Simulation summary

fluorite-type In2Pt, in the unit cell of PtSn2 by GGA-PBE (remark: without LO-TO splitting) => highest zone-center phonon 120 cm-1
RbCdF3 (Pm-3m) by GGA-PBE => formation energy -2.44 eV/atom
hexagonal Sn3AuZr5 (P6_3/mcm, no. 193) by optB88-vdW (remark: doubtful: it includes the strain energy of another functional's geometry) => formation energy -0.53 eV/atom
low cristobalite (SiO2), ε_biax = +1.5% in the (001) plane by DFT-LDA => mean electronic relative permittivity 2.225, long-wavelength refractive index (mean over directions) 1.492, birefringence (extraordinary less ordinary index) -0.006 [experiment: unstrained SiO2 (P41212): electronic permittivity 2.21 (in the basal plane); unstrained SiO2 (low-cristobalite, P41212): refractive index 1.484 (at 589 nm, 298 K, synthetic, mean index, white light, immersion); unstrained SiO2 (α-cristobalite, P41212): size of the birefringence 0.003 (single crystal, average value for the natural mineral)]